CeMnGe in P4/nmm | PET-OMat-S (machine-learned potential) | volume: 19.5 Å³ per atom
rhombohedral bismuth(III) telluride | rVV10 | volume: 36.1 Å³ per atom [observed: volume 33.87 Å³/atom (diffraction)]
CsMgZn3As3 in Pmm2 | optB88-vdW | volume: 24.8 Å³ per atom
Cd2HgZnSe2S2 in Pmm2 | OFR2 | volume: 25.2 Å³ per atom
Mn2Pb3Se2Te3 in R3m | GGA-PBEsol (remark: not the ground state) | volume: 27.1 Å³ per atom
Ti2ZnN in R-3m | GGA-PBEsol | volume: 12.7 Å³ per atom
silver indium telluride (AgInTe2) in R3m | MACE-MPA-0 (machine-learned potential) | volume: 35.2 Å³ per atom [observed: AgInTe2 (I-42d): volume 33.02 Å³/atom (diffraction)]
MgScTiCSn in Pmmm, +1.5% axial strain in the [010] direction | GGA-PBEsol | volume: 16.6 Å³ per atom
ZrTiAg in I4mm | MS-B86bl | volume: 19.2 Å³ per atom
TiAu2 in I4/mmm | HISS | volume: 17.2 Å³ per atom [observed: volume 16.74 Å³/atom (diffraction)]
K2Li2TiSe4 in C2/m | PET-OMat-S (machine-learned potential) | volume: 23.7 Å³ per atom
hafnium trialuminide (HfAl3) in Pm-3m, under 12 GPa | HISS | volume: 15.3 Å³ per atom